Simulation summary

Formula	Method	Volume [Å³/atom]	observed
cinnabar-type cadmium(II) telluride	rMS-RPBEl	32	CdTe (F-43m): volume 34.01 Å³/atom (diffraction)